DFT results

Formula & Symmetry & Case & Theory & Remark & Result & expt. \\
\hline
BaScGeF & P4/nmm & on the lattice of BaAlGeF & SevenNet-0 (machine-learned potential) & without LO-TO splitting & highest optical phonon frequency at Γ 304 1/cm & - \\
magnesium cadmium zinc oxide (MgCd$_{2}$Zn$_{3}$O$_{6}$) & P3m1, no. 156 & - & DFT (LDA) & doubtful: the gap is so narrow that the bands may be crossed or inverted & theoretical band gap E$_{g}$ 0.1 eV & - \\
SiSn & Cm, no. 8 & under 6 GPa & PBEsol+D3(BJ) & - & DOS near E$_{F}$ (about ±0.2 eV) 0.093 states/eV per atom & - \\
cesium rubidium calcium bromide (CsRbCaBr$_{4}$) & I4mm, no. 107 & - & DFT-HSE06 & - & theoretical E$_{g}$ (direct) 5.537 eV & - \\
KNaIn$_{2}$IBr$_{3}$ & Pm, no. 6 & - & PET-OMAD-S (machine-learned potential) & - & transverse elastic wave velocity in the polycrystal 1.263 km/s; θ$_{D}$ from elastic constants 129.9 K & - \\
monoclinic Y2O3 & C2/m & +3.38% shear strain between [100] and [010] & DFT-r2SCAN & - & static dielectric constant 21 & unstrained Y2O3 (Ia-3): static permittivity 15 (approximate value) \\
AgCdSeF & P4/nmm, no. 129 & - & DFT-PBEsol & - & ΔH$_{f}$ -0.9 eV/atom & - \\
In2S & Cmcm & -4.5% biaxial strain in the (001) plane, other dimensions held & r2SCAN+D4+SOC & - & DOS near E$_{F}$ (about ±0.2 eV) 0.207 states/eV per atom; strain-induced change in total energy 50.73 meV/atom; average in-plane stress (σ$_{xx}$ + σ$_{yy}$)/2 (tensile > 0) -8.564 GPa & - \\
strontium copper oxide (SrCu$_{2}$O$_{2}$) & I4$_{1}$/amd, no. 141 & - & B3PW91 & - & theoretical band gap E$_{g}$ 3.5 eV & optical gap 3.3 eV (tetragonal, direct, approximate) \\
Mg$_{2}$LaYSc$_{2}$Pt$_{4}$ & C222, no. 21 & - & vdW-DF2 & - & volume 23 Å³ per atom & - \\
MoRh3Al2 & P4/mmm & - & DFT-HSE06 & - & volume 13 Å³ per atom & - \\
intermetallic NbRuMo$_{2}$ & Imm2, no. 44 & - & BEEF-vdW & - & DOS near E$_{F}$ (about ±0.2 eV) 1.014 states/eV per atom; mean carrier speed at the Fermi energy 3.688 10⁵ m/s & - \\
Hf$_{2}$ZrSSe$_{5}$ & P3m1, no. 156 & - & HISS & - & theoretical band gap E$_{g}$ 1.3 eV & - \\
cesium potassium zinc phosphide (Cs$_{2}$K$_{2}$ZnP$_{2}$) & R$\bar{3}$m, no. 166 & - & DFT-HSE06 & - & theoretical E$_{g}$ (direct) 1.796 eV & - \\
indium aluminum antimonide (In$_{3}$AlSb$_{4}$) & P3m1, no. 156 & - & DFT-PBEsol & doubtful & c-axis phonon thermal conductivity κ$_{ph}$ at T = 300 K 6.861 W m-1 K-1 & - \\
Ba2MgIn3 & Cm & - & SevenNet-l3i5 (machine-learned potential) & without LO-TO splitting & highest optical phonon frequency at Γ 186 1/cm & - \\
LaSr2Ca3 & P4/mmm & - & PBEsol+D3(BJ) & - & volume 40 Å³ per atom & - \\
lanthanum indium telluride (LaInTe$_{2}$) & R3m, no. 160 & -1% axial strain in the [11$\bar{2}$0] direction & DFT-r2SCAN & - & unit-cell edge length c 24.80 Å; density 5.552 g cm⁻³; nearest-neighbor distance averaged over all atoms 3.277 Å; min. Te–1NN distance 3.216 Å; longest Te bond length in the first coordination shell 3.607 Å; average transverse strain 0.303 % & - \\
scandium yttrium nitride (Sc$_{4}$Y$_{3}$N$_{7}$) & Immm, no. 71 & - & HISS & - & theoretical band gap E$_{g}$ 1.5 eV & - \\
SrSiN$_{2}$ & I$\bar{4}$2d, no. 122 & - & DFT-HSE06 & - & theoretical band gap E$_{g}$ 4.7 eV & SrSiN2 (P21/c): band gap 4.2 eV (powder, diffuse reflectance) \\
HfVSi$_{2}$O$_{7}$ & C2, no. 5 & - & HISS & doubtful & directionally averaged hole effective mass (harmonic mean) 6.471 m_0 & - \\
intermetallic Ti$_{2}$Ni$_{3}$Al & P4/mmm, no. 123 & - & PET-OMat-S (machine-learned potential) & - & Voigt–Reuss–Hill shear modulus 29.30 GPa; VRH Young's modulus 82.58 GPa; elastic constant C$_{11}$ 156.0 GPa; elastic constant C$_{12}$ 147.2 GPa; elastic constant C$_{13}$ 145.4 GPa; elastic constant C$_{33}$ 187.2 GPa & - \\
M-type yttrium tantalate & - & - & DFT (LDA) & - & theoretical band gap E$_{g}$ 4.0 eV & optical gap 5.0 eV (single crystal, absorption edge from Tauc plots of polarized transmittance) \\
intermetallic RuSn$_{2}$ & I4/mcm, no. 140 & - & DFT-PBEsol & - & DOS near E$_{F}$ (about ±0.4 eV) 0.681 states/eV per atom & - \\